{"compound": "Al", "space_group": "P6/mmm, hexagonal", "method": "PET-OMat-S (machine-learned potential)", "volume [Å³/atom]": 17, "expt.": "Al (Fm-3m): volume = 16.41 Å³/atom (diffraction)"}
{"compound": "SrCaP4O8", "space_group": "Cm, monoclinic", "method": "SCAN+rVV10", "onset of strong absorption (10 per μm) [eV]": 3.865, "reflectance at 589 nm [%]": 10.92, "refractive index at 589 nm": 1.987, "extinction coefficient at 589 nm": 0.000, "refractive index at 193 nm": 2.193, "extinction coefficient at 193 nm": 0.508}
{"compound": "Cs2NaYbI6", "space_group": "Fm-3m, cubic", "method": "DFT-r2SCAN", "remark": "doubtful", "hole mass (harmonic mean over directions) [m_e]": 1.018}
{"compound": "ordered InTe0.5S0.5", "space_group": "Ima2, orthorhombic", "system": "biaxial ε∥ = -1.2%, (001) plane", "method": "rev-vdW-DF2", "energy relative to the unstrained cell [meV/atom]": 1.442, "mean in-plane stress, positive in tension [GPa]": -0.649}
{"compound": "Ti4SeS3Te4", "space_group": "Cm, monoclinic", "method": "rev-vdW-DF2", "density of states within about 0.4 eV of the Fermi level [states/eV per atom]": 0.449}
{"compound": "MoCo2NiSi5", "space_group": "Cm, monoclinic", "system": "uniaxial [001] strain of +0.5%", "method": "DFT-r2SCAN", "volume [Å³/atom]": 13}
{"compound": "Ca3Ag4In2", "space_group": "C2/m, monoclinic", "method": "DFT-r2SCAN", "density of states within about 0.2 eV of the Fermi level [states/eV per atom]": 0.523}
{"compound": "Ag2CuAl2", "space_group": "I4/mmm, tetragonal", "method": "DFT-r2SCAN", "density [g/cm³]": 7.163, "mean distance to the nearest neighbour [Å]": 2.664, "lattice constant a [Å]": 3.354, "lattice constant c [Å]": 13.74, "mean distance from the Al site to its 13 nearest neighbours [Å]": 2.893}
{"compound": "orthorhombic Bi2Se3", "space_group": "Pnma", "system": "-1.5% biaxial strain in the (001) plane", "method": "DFT-r2SCAN", "longest distance from Se to its first shell of neighbours [Å]": 3.204, "strain normal to the (001) plane [%]": 0.999}
{"compound": "Ga3AlSe3S", "space_group": "P3m1, trigonal", "system": "biaxial ε∥ = -0.75%, (0001) plane", "method": "HSE06+D3", "theoretical band gap [eV]": 2.0}
{"compound": "Zr2CrMnCo2", "space_group": "Cmcm, orthorhombic", "system": "biaxial ε∥ = +1.5%, (100) plane", "method": "DFT-r2SCAN", "remark": "doubtful: it relaxed to a cell whose proportions differ from the given one's by over 8%", "density of states within about 0.4 eV of the Fermi level [states/eV per atom]": 0.733, "spin polarisation near the Fermi level [%]": -4.67, "largest spin moment on one atom [μB]": 3.163, "energy relative to the unstrained cell [meV/atom]": 5.028, "mean in-plane stress, positive in tension [GPa]": 3.553}
{"compound": "baddeleyite-type TaNO", "method": "DD-PBE0", "theoretical band gap [eV]": 2.9, "expt.": "band gap = 2.5 eV"}